* ordered Hf$_{0.5}$Ti$_{0.5}$Si$_{2}$ in F222, biaxial ε$_{∥}$ = -1.2%, (001) plane: r²SCAN lattice parameter a 4.853 angstrom, b-axis length 8.321 angstrom, lattice parameter c 8.756 angstrom, ρ 6.362 g cm⁻³, ⟨d$_{NN}$⟩ 2.581 angstrom, shortest Si–neighbor distance in the first coordination shell 2.562 angstrom
* Pd2In3 in P-3m1, +2.4% biaxial strain in the (0001) plane: r²SCAN lattice parameter a 4.670 angstrom, lattice parameter c 5.482 angstrom, ρ 8.938 g cm⁻³, ⟨d$_{NN}$⟩ 2.748 angstrom, shortest Pd–neighbor distance in the first coordination shell 2.732 angstrom, first-shell Pd bond distance (max.) 3.136 angstrom; vs measured: unstrained Pd2In3 (P-3m1): a = 4.537, c = 5.508 Å
* Ca2SrAl2As4 in C2/m: GGA-PBEsol lattice parameter a 15.59 angstrom, b-axis length 4.026 angstrom, lattice parameter c 7.364 angstrom, ρ 3.988 g cm⁻³, ⟨d$_{NN}$⟩ 2.658 angstrom, β (conventional cell) 110.1 degrees
* B$_{2}$GaIn$_{4}$P$_{7}$ in Imm2, biaxial ε$_{∥}$ = +1%, (010) plane: r²SCAN lattice parameter a 3.852 angstrom, b-axis length 27.11 angstrom, lattice parameter c 5.510 angstrom, ρ 4.429 g cm⁻³, ⟨d$_{NN}$⟩ 2.267 angstrom, shortest B–neighbor distance in the first coordination shell 1.977 angstrom
* LuO$_{8}$ScTa$_{2}$ in P2: r²SCAN lattice parameter a 4.919 angstrom, b-axis length 5.714 angstrom, lattice parameter c 5.180 angstrom, ρ 8.103 g cm⁻³, ⟨d$_{NN}$⟩ 1.966 angstrom, β (conventional cell) 92.49 degrees
* CBr2Se4 in Pna21: r2SCAN+rVV10 lattice parameter a 20.82 angstrom, b-axis length 4.122 angstrom, lattice parameter c 8.679 angstrom, ρ 4.349 g cm⁻³, ⟨d$_{NN}$⟩ 2.128 angstrom; vs measured: a = 21.169, b = 4.176, c = 8.496 Å (diffraction, on the paper's own axes)
* S$_{6}$Se$_{4}$Sn$_{4}$V in P3m1: rVV10 lattice parameter a 3.753 angstrom, lattice parameter c 29.33 angstrom, ρ 4.800 g cm⁻³, ⟨d$_{NN}$⟩ 2.632 angstrom
* CrRuFe2 in P4/mmm, +1.6% uniaxial strain along [110]: GGA-PBEsol (remark: doubtful) lattice parameter a 3.576 angstrom, lattice parameter c 3.591 angstrom, ρ 9.577 g cm⁻³, ⟨d$_{NN}$⟩ 2.508 angstrom, shortest Fe–neighbor distance in the first coordination shell 2.508 angstrom, first-shell Fe bond distance (max.) 2.549 angstrom
* Be$_{2}$Cd$_{3}$Se$_{4}$Te in R3m, +2% [0001] uniaxial strain: HSE lattice parameter a 4.072 angstrom, lattice parameter c 52.95 angstrom, ρ 5.232 g cm⁻³, ⟨d$_{NN}$⟩ 2.486 angstrom, shortest Be–neighbor distance in the first coordination shell 2.226 angstrom, first-shell Be bond distance (max.) 2.445 angstrom
* Ba$_{2}$GeSnZn$_{2}$ in P$\bar{6}$m2: r²SCAN lattice parameter a 4.560 angstrom, lattice parameter c 9.909 angstrom, ρ 5.553 g cm⁻³, ⟨d$_{NN}$⟩ 2.939 angstrom, shortest Zn–neighbor distance in the first coordination shell 2.633 angstrom, first-shell Zn bond distance (max.) 2.633 angstrom
* GeSe$_{2}$ in I$\bar{4}$2d, biaxial ε$_{∥}$ = +1.6%, (001) plane: HSE lattice parameter a 6.107 angstrom, lattice parameter c 9.368 angstrom, ρ 4.383 g cm⁻³, ⟨d$_{NN}$⟩ 2.370 angstrom, shortest Ge–neighbor distance in the first coordination shell 2.370 angstrom, first-shell Ge bond distance (max.) 2.370 angstrom; vs measured: unstrained GeSe2 (I-42d): a = 5.731, c = 9.691 Å (powder X-ray diffraction); unstrained GeSe2 (amorphous): density = 4.16 g/cm³ (293 K)
* Ni3B2 in Immm, +2% uniaxial strain along [001]: r²SCAN lattice parameter a 3.004 angstrom, b-axis length 4.428 angstrom, lattice parameter c 6.374 angstrom, ρ 7.744 g cm⁻³, ⟨d$_{NN}$⟩ 1.960 angstrom, shortest Ni–neighbor distance in the first coordination shell 2.008 angstrom; vs measured: unstrained Ni3B2 (phase not stated): density = 7.5 g/cm³ (pycnometric)
* GeLa$_{4}$PTe$_{2}$ in P2/m: r²SCAN lattice parameter a 7.690 angstrom, b-axis length 4.447 angstrom, lattice parameter c 7.891 angstrom, ρ 5.951 g cm⁻³, ⟨d$_{NN}$⟩ 3.109 angstrom
* MoNb$_{2}$Ti in P4/mmm: r²SCAN lattice parameter a 3.213 angstrom, lattice parameter c 6.627 angstrom, ρ 7.999 g cm⁻³, ⟨d$_{NN}$⟩ 2.787 angstrom, shortest Ti–neighbor distance in the first coordination shell 2.865 angstrom, first-shell Ti bond distance (max.) 3.313 angstrom
* Ag$_{3}$Pd$_{3}$Sn$_{2}$ in R3m: r²SCAN lattice parameter a 4.598 angstrom, lattice parameter c 22.60 angstrom, ρ 10.60 g cm⁻³, ⟨d$_{NN}$⟩ 2.781 angstrom, shortest Sn–neighbor distance in the first coordination shell 2.761 angstrom, first-shell Sn bond distance (max.) 3.330 angstrom
* B$_{6}$Nb$_{5}$ in Cmmm, biaxial ε$_{∥}$ = +1%, (001) plane: r²SCAN lattice parameter a 3.186 angstrom, b-axis length 23.02 angstrom, lattice parameter c 3.283 angstrom, ρ 7.304 g cm⁻³, ⟨d$_{NN}$⟩ 2.110 angstrom, shortest Nb–neighbor distance in the first coordination shell 2.375 angstrom
* Hf$_{2}$NbS$_{8}$Zr in P3m1, +0.8% [1$\bar{1}$00] uniaxial strain: r2SCAN+D3(BJ) lattice parameter a 3.594 angstrom, lattice parameter c 23.37 angstrom, ρ 5.092 g cm⁻³, ⟨d$_{NN}$⟩ 2.526 angstrom, shortest Zr–neighbor distance in the first coordination shell 2.543 angstrom, first-shell Zr bond distance (max.) 2.549 angstrom
* Bi$_{3}$SbTe$_{6}$ in R$\bar{3}$m, under an applied pressure of 6 GPa: r2SCAN+rVV10 lattice parameter a 4.230 angstrom, lattice parameter c 118.1 angstrom, ρ 8.243 g cm⁻³, ⟨d$_{NN}$⟩ 3.020 angstrom, shortest Bi–neighbor distance in the first coordination shell 3.004 angstrom, first-shell Bi bond distance (max.) 3.163 angstrom
* B$_{4}$GaP$_{5}$ in R3m: r²SCAN lattice parameter a 3.319 angstrom, lattice parameter c 41.39 angstrom, ρ 3.379 g cm⁻³, ⟨d$_{NN}$⟩ 1.993 angstrom, shortest P–neighbor distance in the first coordination shell 1.958 angstrom, first-shell P bond distance (max.) 2.019 angstrom
* NiPdAuZn3 in I4/mmm: r²SCAN lattice parameter a 3.962 angstrom, lattice parameter c 20.93 angstrom, ρ 11.28 g cm⁻³, ⟨d$_{NN}$⟩ 2.594 angstrom, shortest Zn–neighbor distance in the first coordination shell 2.488 angstrom, first-shell Zn bond distance (max.) 3.010 angstrom
* Fe$_{5}$SiSn$_{2}$ in Cmmm, -1.5% [010] uniaxial strain: GGA-PBEsol (remark: not the ground state) lattice parameter a 5.804 angstrom, b-axis length 11.86 angstrom, lattice parameter c 5.806 angstrom, ρ 9.050 g cm⁻³, ⟨d$_{NN}$⟩ 2.472 angstrom, shortest Sn–neighbor distance in the first coordination shell 2.621 angstrom
* CuNbPtW in Pmm2, under an applied pressure of 8 GPa: r²SCAN lattice parameter a 2.704 angstrom, b-axis length 4.435 angstrom, lattice parameter c 4.867 angstrom, ρ 15.23 g cm⁻³, ⟨d$_{NN}$⟩ 2.700 angstrom, shortest Cu–neighbor distance in the first coordination shell 2.696 angstrom
* AmP in Fm-3m: GGA-PBEsol lattice parameter a 5.632 angstrom, ρ 10.19 g cm⁻³, ⟨d$_{NN}$⟩ 2.816 angstrom; vs measured: a = 5.711 Å
* Li4HgP2 in R-3m: r²SCAN lattice parameter a 4.353 angstrom, lattice parameter c 24.23 angstrom, ρ 3.636 g cm⁻³, ⟨d$_{NN}$⟩ 2.481 angstrom
* Rh$_{2}$SnU$_{2}$ in P4/mbm, biaxial ε$_{∥}$ = +3%, (001) plane: GGA-PBEsol lattice parameter a 7.757 angstrom, lattice parameter c 3.348 angstrom, ρ 13.20 g cm⁻³, ⟨d$_{NN}$⟩ 2.803 angstrom, shortest U–neighbor distance in the first coordination shell 2.747 angstrom, first-shell U bond distance (max.) 2.888 angstrom; vs measured: unstrained Rh2SnU2 (P4/mbm): a = 7.529 Å
* 2H-MoTe$_{2}$ in P6$_{3}$/mmc: r2SCAN+rVV10 lattice parameter a 3.542 angstrom, lattice parameter c 14.18 angstrom, ρ 7.568 g cm⁻³, ⟨d$_{NN}$⟩ 2.721 angstrom, shortest Mo–neighbor distance in the first coordination shell 2.721 angstrom, first-shell Mo bond distance (max.) 2.721 angstrom; vs measured: a = 3.521, c = 13.966 Å (2H, XRD), density = 7.78 g/cm³ (hexagonal, powder, theoretical density from lattice constants)
* In3Al2P5 in C2/m: r²SCAN lattice parameter a 12.54 angstrom, b-axis length 3.744 angstrom, lattice parameter c 9.279 angstrom, ρ 4.869 g cm⁻³, ⟨d$_{NN}$⟩ 2.591 angstrom, β (conventional cell) 119.9 degrees
* Cs$_{2}$S$_{3}$Si in C2/m: HSE lattice parameter a 13.94 angstrom, b-axis length 7.224 angstrom, lattice parameter c 10.13 angstrom, ρ 3.141 g cm⁻³, ⟨d$_{NN}$⟩ 2.568 angstrom, β (conventional cell) 126.1 degrees
* AsGaInSb in Pmm2: r²SCAN lattice parameter a 4.319 angstrom, b-axis length 4.333 angstrom, lattice parameter c 18.40 angstrom, ρ 5.517 g cm⁻³, ⟨d$_{NN}$⟩ 2.610 angstrom
* C$_{2}$CoRh$_{4}$Sc$_{3}$ in P4/mbm: GGA-PBE lattice parameter a 9.312 angstrom, lattice parameter c 3.079 angstrom
* ordered Sn$_{0.5}$Si$_{0.5}$O$_{2}$ in P312, biaxial ε$_{∥}$ = +1.5%, (0001) plane: r²SCAN lattice parameter a 5.379 angstrom, lattice parameter c 19.00 angstrom, ρ 2.941 g cm⁻³, ⟨d$_{NN}$⟩ 1.760 angstrom, shortest Si–neighbor distance in the first coordination shell 1.603 angstrom, first-shell Si bond distance (max.) 1.631 angstrom
* Hf$_{6}$Sb$_{2}$V in P$\bar{6}$2m, under an applied pressure of 1.5 GPa: r²SCAN lattice parameter a 7.643 angstrom, lattice parameter c 3.693 angstrom, ρ 12.13 g cm⁻³, ⟨d$_{NN}$⟩ 2.816 angstrom, shortest Hf–neighbor distance in the first coordination shell 2.617 angstrom, first-shell Hf bond distance (max.) 3.693 angstrom